DFT results

DFT-PBEsol run on rhombohedral BaPb3 (R-3m) finished: lattice constant a = 7.245 Å, lattice constant c = 25.75 Å, density = 9.690 g/cm³, mean distance to the nearest neighbour = 3.360 Å, shortest distance between two atoms = 3.180 Å; vs experiment: a = 7.287, c = 25.77 Å (hR9), density = 9.62 g/cm³ (Mg3In type, single crystal, X-ray density, single-crystal X-ray diffraction)
DFT-PBE run on monoclinic TaNbO5 (Pm) finished: lattice constant a = 3.867 Å, lattice constant b = 3.880 Å, lattice constant c = 6.839 Å
DFT-r2SCAN run on rock-salt HfC (Fm-3m), substitutional vanadium on the hafnium site, 1 in every 16 substituted finished: lattice constant a = 4.608 Å, mean distance from the doped site to its 6 nearest neighbours = 2.241 Å, change in volume per atom = -1.682 %
DFT-PBEsol run on cubic Li3Au (Fm-3m), Mg_Li (next to 8 Li), 1 in every 24 substituted finished: lattice constant a = 6.222 Å, mean distance from the doped site to its 8 nearest neighbours = 2.765 Å, change in volume per atom = 0.522 %
rev-vdW-DF2 run on monoclinic TiIrBr6 (C2/c) finished: lattice constant a = 12.50 Å, lattice constant b = 10.93 Å, lattice constant c = 6.349 Å, density = 5.590 g/cm³, mean distance to the nearest neighbour = 2.508 Å, β of the conventional cell = 99.72 °
PBE+D3(BJ) run on hexagonal ordered GaSe0.5S0.5 (P6_3mc) finished: lattice constant a = 3.692 Å, lattice constant c = 15.71 Å, density = 4.486 g/cm³, mean distance to the nearest neighbour = 2.418 Å, mean spacing of the layers = 7.853 Å
DFT-r2SCAN run on rhombohedral ordered Sc0.75Ga0.25N (R-3m) finished: lattice constant a = 3.148 Å, lattice constant c = 30.40 Å
DFT-r2SCAN run on monoclinic Cd4ZnS3Se2 (Cm), As_S (site 1 of 3), 1 in every 9 substituted finished: lattice constant a = 7.183 Å, lattice constant b = 4.150 Å, lattice constant c = 17.44 Å, mean distance from the doped site to its 4 nearest neighbours = 2.586 Å, change in volume per atom = 0.681 %
DFT-PBEsol run on beta-quartz SiO2 finished: lattice constant a = 5.086 Å, lattice constant c = 5.566 Å, density = 2.400 g/cm³, mean distance to the nearest neighbour = 1.617 Å, mean distance from Si to its 4 nearest neighbours = 1.617 Å; vs experiment: a = 5.01, c = 5.446 Å (β-quartz), density = 2.53 g/cm³ (β-quartz, high-temperature phase)
DFT-r2SCAN run on B1 GeC finished: lattice constant a = 4.345 Å, density = 6.852 g/cm³, mean distance to the nearest neighbour = 2.173 Å, shortest distance between two atoms = 2.173 Å
DFT-PBEsol run on Pt (Fm-3m) finished: lattice constant a = 3.912 Å; vs experiment: a = 3.924 Å (fcc)
PBE+D3(BJ) run on Ga4Se3S (P3m1) finished: lattice constant a = 3.726 Å, lattice constant c = 15.68 Å
DFT-PBEsol run on tetragonal Hf2Pd (I4/mmm) finished: lattice constant a = 3.261 Å, lattice constant c = 10.64 Å, density = 13.61 g/cm³, mean distance to the nearest neighbour = 2.853 Å, shortest distance between two atoms = 2.853 Å; vs experiment: a = 3.251, c = 11.061 Å (X-ray powder diffraction)
rVV10 run on monoclinic H4FeMnO4 (P2/m) (remark: not the ground state) finished: lattice constant a = 4.583 Å, lattice constant b = 3.318 Å, lattice constant c = 5.766 Å, density = 3.386 g/cm³, mean distance to the nearest neighbour = 1.218 Å, β of the conventional cell = 90.00 °
PBE+D3(BJ) run on trigonal Pt2STe2Se (P3m1), I_S, 1 in every 4 substituted finished: lattice constant a = 3.903 Å, lattice constant c = 9.911 Å, mean distance from the doped site to its 3 nearest neighbours = 2.770 Å, change in volume per atom = 4.605 %
DFT-PBE run on rock-salt HfN (Fm-3m), Zr_Hf, 3.7% Zr substitution finished: lattice constant a = 4.550 Å, mean distance from the doped site to its 6 nearest neighbours = 2.307 Å, change in volume per atom = 0.102 %
DFT-PBE run on TaSn2SSe5, 2D sheet finished: lattice constant a = 6.631 Å, lattice constant b = 11.55 Å, mean distance to the nearest neighbour = 2.592 Å, height between the outermost atoms = 3.113 Å, mean distance from Ta to its 6 nearest neighbours = 2.595 Å
DFT-PBEsol run on SiGe5N8 (Cc) finished: lattice constant a = 8.162 Å, lattice constant b = 14.06 Å, lattice constant c = 5.899 Å, β of the conventional cell = 90.11 °
DFT-PBE run on orthorhombic LiMg (Amm2), with -1.5% equibiaxial strain applied parallel to (10-10) finished: lattice constant a = 4.990 Å, lattice constant b = 3.067 Å, lattice constant c = 5.442 Å
DFT (LDA) run on trigonal AlYO3 (P3m1) finished: lattice constant a = 3.301 Å, lattice constant c = 6.043 Å, density = 4.773 g/cm³, mean distance to the nearest neighbour = 1.959 Å, shortest distance between two atoms = 1.777 Å; vs experiment: AlYO3 (perovskite, Pnma): density = 5.35 g/cm³ (from unit-cell volume)
PBE+D3(BJ) run on monoclinic SiSe2 (C2/c) finished: lattice constant a = 11.14 Å, lattice constant b = 5.859 Å, lattice constant c = 5.838 Å
DFT-PBEsol run on tetragonal AlPO4 (I-4), with -1% equibiaxial strain applied parallel to (001) finished: lattice constant a = 4.986 Å, lattice constant c = 7.441 Å; vs experiment: unstrained AlPO4 (I-4): a = 4.85, c = 6.6 Å (diffraction)
DFT-PBEsol run on cubic ScN finished: lattice constant a = 4.473 Å; vs experiment: a = 4.505 Å (NaCl type)
DFT-PBE run on monoclinic ordered Ge0.75Si0.25 (Cm), Ga_Ge (site 6 of 9), 5.56% Ga substitution finished: lattice constant a = 13.31 Å, lattice constant b = 3.991 Å, lattice constant c = 11.44 Å, mean distance from the doped site to its 4 nearest neighbours = 2.460 Å, change in volume per atom = -0.061 %
DFT (LDA) run on Sn3Si5 (R3m), P substituting for Si (site 4 of 5), under +1.6% of biaxial strain in the (0001) plane, 1 in 20 finished: lattice constant a = 4.182 Å, lattice constant c = 39.76 Å, mean distance from the doped site to its 4 nearest neighbours = 2.462 Å, change in volume per atom = -0.596 %
DFT-PBEsol run on trigonal MoSnSi (P3_212), Al_Sn, 1 in every 9 substituted finished: lattice constant a = 4.902 Å, lattice constant c = 6.933 Å, mean distance from the doped site to its 10 nearest neighbours = 2.696 Å, change in volume per atom = -1.347 %
DFT-PBE run on monoclinic ordered Zr0.5Ti0.5Si2 (P2_1/m), Ta_Zr, 1 in every 4 substituted finished: lattice constant a = 7.200 Å, lattice constant b = 3.624 Å, lattice constant c = 7.281 Å, mean distance from the doped site to its 10 nearest neighbours = 2.755 Å, change in volume per atom = -1.706 %
DFT-PBEsol run on D019 Ni3Sn, Al_Sn, 1 in every 6 substituted finished: lattice constant a = 5.196 Å, lattice constant c = 4.168 Å, mean distance from the doped site to its 12 nearest neighbours = 2.555 Å, change in volume per atom = -1.933 %
DFT-PBE run on alpha-CdIn2Se4 finished: lattice constant a = 5.900 Å, lattice constant c = 6.096 Å, density = 5.148 g/cm³, mean distance to the nearest neighbour = 2.650 Å, mean distance from In to its 4 nearest neighbours = 2.643 Å; vs experiment: a = 5.81, c = 5.81 Å (α, 300 K), density = 5.54 g/cm³ (tetragonal pseudocubic)
DFT-PBEsol run on cubic ScNi2 (Fd-3m), Hf_Sc, 25% Hf substitution finished: lattice constant a = 6.814 Å, mean distance from the doped site to its 16 nearest neighbours = 2.851 Å, change in volume per atom = 0.036 %
DFT-PBE run on tetragonal RuNiSi4 (P4/mmm), Mn_Ru, 1 in every 4 substituted finished: lattice constant a = 3.874 Å, lattice constant c = 5.625 Å, mean distance from the doped site to its 8 nearest neighbours = 2.381 Å, change in volume per atom = -1.246 %
DFT-PBE run on monoclinic ordered Sn0.75Ge0.25O2 (P2/m) finished: lattice constant a = 4.732 Å, lattice constant b = 3.173 Å, lattice constant c = 9.500 Å